First-principles data

half-Heusler NiVSb
functional: DFT-PBEsol
volume: 16.4 Å³ per atom

ordered Ge0.5Si0.5O2 (space group F-43m)
functional: DFT-PBE
remark: without LO-TO splitting
maximum zone-center phonon frequency (no LO-TO splitting): 1122 1/cm

SnCdLa2 (space group Amm2)
functional: RPBE
volume: 33.6 Å³ per atom

OsNbLi2O6 (space group R3)
functional: PW91
magnetic moment per atom: 0.22 μB/atom

TaW (space group Imma)
functional: DFT-r2SCAN
N(E) within ~0.2 eV of EF: 0.671 states/eV per atom
mean magnitude of the group velocity on the Fermi surface: 5.729 10⁵ m/s
modulus of rigidity (Hill average): 89.50 GPa
E_Hill: 240.0 GPa
Poisson's ratio νH in the Hill approximation: 0.341
longitudinal wave velocity of the polycrystalline aggregate: 4.550 km s⁻¹

SnGe3 (space group P-4m2), +2% biaxial strain in the (100) plane
functional: DFT (LDA)
calculated band-gap energy: 0.00 eV

InGa4Al3N8 (space group Cm), +3% uniaxial strain along [001]
functional: DFT-r2SCAN
calculated band-gap energy: 1.97 eV

diamond cubic Sn
functional: DFT (LDA)
bulk modulus K: 45 GPa
experiment: bulk modulus 43 GPa (diamond cubic (alpha))

GaIn3As2Sb2 (space group R3m)
functional: DFT-PBE
formation energy: -0.17 eV atom⁻¹

CuIrF8 (space group Imm2), uniaxial ε_[100] = -2.25%, ε⊥ = 0
functional: DFT-PBE
largest local spin magnetic moment μ_spin: 1.176 μB

Cu2LiRbTe2 (space group P-3m1)
functional: DFT-PBEsol
mh* (harmonic average over directions): 0.236 m₀

Hf2SnSiO8 (space group I-4m2)
functional: r2SCAN+D3(BJ)-ATM
softest optical mode frequency at q = 0 (negative if unstable): 47.66 1/cm
mean electronic dielectric constant ε∞: 4.002
orientationally averaged refractive index in the long-wavelength limit: 2.001
birefringence n∥ − n⊥ relative to the optic axis: 0.106

CoPtCu (space group P3m1), +1.6% biaxial strain in the (0001) plane
functional: MACE-MPA-0 (machine-learned potential)
strain-induced change in total energy: 7.417 meV/atom
average in-plane normal stress (+ tensile, − compressive): 5.405 GPa

Ga2PdLi (space group Fm-3m), fixed LiPdAl2 cell
functional: DFT-PBEsol
calculated band-gap energy: 0.00 eV

Cs3Cl2Br (space group P-3m1)
functional: PET-OMat-S (machine-learned potential)
volume: 39.1 Å³ per atom

Cd3SeTe2 (space group Imm2), ε_biax = +2.25% in the (001) plane, all other strains zero
functional: HSE06@PBE
calculated direct band gap: 1.170 eV

MoNbS3Se (space group P3m1)
functional: r2SCAN+D3(BJ)
unit-cell parameter a: 3.280 Å
lattice constant c: 12.43 Å
mass per unit volume: 5.220 g/cm^3
mean nearest-neighbour (NN) spacing: 2.457 Å
shortest Se–neighbor distance in the first coordination shell: 2.576 Å
longest Se–X distance (X = first-shell neighbor): 2.576 Å

bcc In
functional: rSCAN
volume: 26.5 Å³ per atom
experiment: In (I4/mmm): volume 26.14 Å³/atom (diffraction)

Ti2HfPb3O9 (space group P4mm)
functional: PBE+U
electron band mass: 1.02 m₀

SnCdLi2Si2 (space group R3m)
functional: MACE-MPA-0 (machine-learned potential)
bulk modulus K: 46 GPa

Al3LaO6 (space group P3m1)
functional: DFT-PBEsol
electron band mass: 1.52 m₀

WNbTa2O8 (space group P2/m)
functional: DFT-r2SCAN
N(E) within ~0.4 eV of EF: 0.426 states/eV per atom

MgAs2O5 (space group Cmcm)
functional: PW91
volume: 12.6 Å³ per atom

Ti2PbSrO6 (space group P4/mmm), (001) biaxial strain, ε = -1.2%
functional: DFT-r2SCAN
calculated direct band gap: 2.398 eV

Zn3MgSSe3 (space group Pm)
functional: DFT-r2SCAN
shortest S–neighbor distance in the first coordination shell: 2.350 Å
longest S–X distance (X = first-shell neighbor): 2.468 Å

TiZrPb2O6 (space group Amm2), +2% uniaxial strain parallel to [010]
functional: PET-OMat-S (machine-learned potential)
strain-induced change in total energy: 2.319 meV/atom
uniaxial normal stress (compression negative): 2.690 GPa

V3In3N8 (space group P-6)
functional: PET-OMAD-S (machine-learned potential)
volume: 14.7 Å³ per atom

Zr2LaKO6 (space group Pmm2)
functional: DFT-PBE
mass per unit volume: 5.217 g/cm^3
mean nearest-neighbour (NN) spacing: 2.193 Å
unit-cell parameter a: 4.138 Å
cell parameter along the b axis: 8.372 Å
lattice constant c: 4.194 Å
average Zr-site bond length (6 nearest neighbors): 2.103 Å

Zn2Cd2Se3Te (space group Pmm2)
functional: PET-MAD-S 1.6 (machine-learned potential)
formation energy: -0.74 eV atom⁻¹

B2NP (space group P-6m2), fixed B2NAs cell
functional: rev-vdW-DF2
mean nearest-neighbour (NN) spacing: 1.766 Å
average P-site bond length (3 nearest neighbors): 1.766 Å

delta3-MoN, ε_biax = +1.5% in the (0001) plane, all other strains zero
functional: DFT-PBE
mean nearest-neighbour (NN) spacing: 2.158 Å
shortest N–neighbor distance in the first coordination shell: 2.144 Å
longest N–X distance (X = first-shell neighbor): 2.248 Å

ordered Sc0.5In0.5N (space group R-3m), ε_biax = +2% in the (10-10) plane, all other strains zero
functional: DFT-PBE
calculated direct band gap: 1.886 eV